DFT results

W2VSi2C5 (space group P3m1) | PBEsol | mean atomic volume 11.4 A^3/atom
YTiHfIr₂ (space group I4̄m2), on the lattice of YTiNbIr2 | MS-B86bl | calculated bandgap 0.00 eV
Ta6C5 (space group C2/m) | PBEsol | lowest q = 0 optical phonon frequency ν_opt (minus sign if imaginary) 124.2 cm-1 | e-ph coupling constant 0.477 | electron MFP at 300 K 6.247 nm
NbIrSi (space group F4̄3m) | TASK | calculated bandgap 0.84 eV
ordered Cd₀.₄Zn₀.₆Se₀.₆Te₀.₄ (space group R3m), +1% biaxial strain in the (11-20) plane | HISS+SOC | mean atomic volume 27.6 A^3/atom
Rh₂Cu₃ (space group I4/mmm), at 4 GPa | r2SCAN | mean atomic volume 12.3 A^3/atom
Ti₃Sn₂S₅Se₅ (space group P3m1) | r2SCAN+D3(BJ) (remark: without LO-TO splitting) | ω_max(Γ) 357 cm-1
Cs₃LuBrCl₅ (space group P1) | HSE06 | calculated minimum direct band gap 5.973 eV
BaPtWO6 (space group P312) | r2SCAN | lowest q = 0 optical phonon frequency ν_opt (minus sign if imaginary) 81.53 cm-1
SrPdO₃ (space group C2/m), +1% biaxial strain in the (010) plane | r2SCAN | lattice parameter along the a axis 9.771 Å | cell parameter along the b axis 5.398 Å | unit-cell parameter c 5.388 Å | mass density 5.841 g/cm3 | mean nearest-neighbour (NN) spacing 2.117 Å | shortest bond length from Pd to its first coordination sphere 1.998 Å
Sc₄S₃O₄ (space group Amm2) | RS-DDH | calculated minimum direct band gap 2.604 eV
33R-silicon carbide | r2SCAN | mean atomic volume 10.3 A^3/atom [measured: SiC (P3m1): volume = 10.33 Å³/atom (diffraction)]